First-principles data

DFT-r2SCAN predicts that a sheet of ReMoS4 has a lowest optical phonon at the zone centre (negative if imaginary) of 121.7 cm⁻¹.
PET-OMat-S (machine-learned potential) predicts that MgCo4O5 (I-4m2) (remark: without LO-TO splitting) has a highest zone-center phonon frequency of 597 cm-1.
PET-OMat-S (machine-learned potential) predicts that rhombohedral indium oxide (-3% uniaxial strain along [0001]) has an energy relative to the unstrained cell of 5.206 meV/atom and a uniaxial stress, positive in tension of -4.208 GPa.
HSEsol predicts that TiSn3S8 (R-3m) has a calculated band gap of 1.26 eV.
DFT-HSE06 gives monoclinic MoWCd2O8 (#3) (+1.2% uniaxial strain along [001]) a calculated smallest direct gap of 3.921 eV.
GW (G₀W₀@PBEsol) gives cubic titanium orthosilicate (#216) a calculated band gap of 7.10 eV.
PBE+U predicts that orthorhombic VInCsO4 (#44) has a calculated gap between filled and empty bands at the mesh's k-points, which can be wider than the band gap (0 if under 0.1 eV) of 0.93 eV.
DFT-PBE gives orthorhombic ZnMgGe4O10 (#38) a lattice constant a of 9.908 Å, a lattice constant b of 3.644 Å, a lattice constant c of 9.842 Å, a density of 5.048 g/cm³ and a mean distance to the nearest neighbour of 1.886 Å.
HSE06@PBE predicts that monoclinic cadmium metastannate (#8) (+2% biaxial strain in the (100) plane) has a calculated smallest direct gap of 1.715 eV. As measured, unstrained CdSnO3 (Pnma) has a band gap of 3.0 eV (powder).
DFT-PBE gives orthorhombic MoWN2 (#58) (+1.6% biaxial strain in the (001) plane, other dimensions held) a calculated band gap of 0.00 eV.
DFT-PBE gives CsCl-type lithium auride a density of 10.97 g/cm³, a mean distance to the nearest neighbour of 2.716 Å, a lattice constant a of 3.137 Å and a mean distance from the Li site to its 8 nearest neighbours of 2.716 Å.
DFT-PBEsol gives monoclinic Nb2TaK3O9 (#8) (+1% biaxial strain in the (001) plane) a calculated smallest direct gap of 2.365 eV.
DFT-PBEsol gives cubic TaZrCl6 (#225) a volume of 28.9 Å³/atom.
PBE+D3(BJ) gives Ga2TeSe (P-3m1) a lowest optical phonon at the zone centre (negative if imaginary) of 19.69 cm⁻¹.
DFT (LDA) gives trigonal YSc2N3 (#164) (+1% biaxial strain in the (0001) plane, other dimensions held) a density of states within about 0.2 eV of the Fermi level of 0.029 states/eV per atom.
AM05 gives tetragonal Mo8N5 (#115) (remark: doubtful: it includes the strain energy of another functional's geometry) a formation energy of -0.48 eV/atom.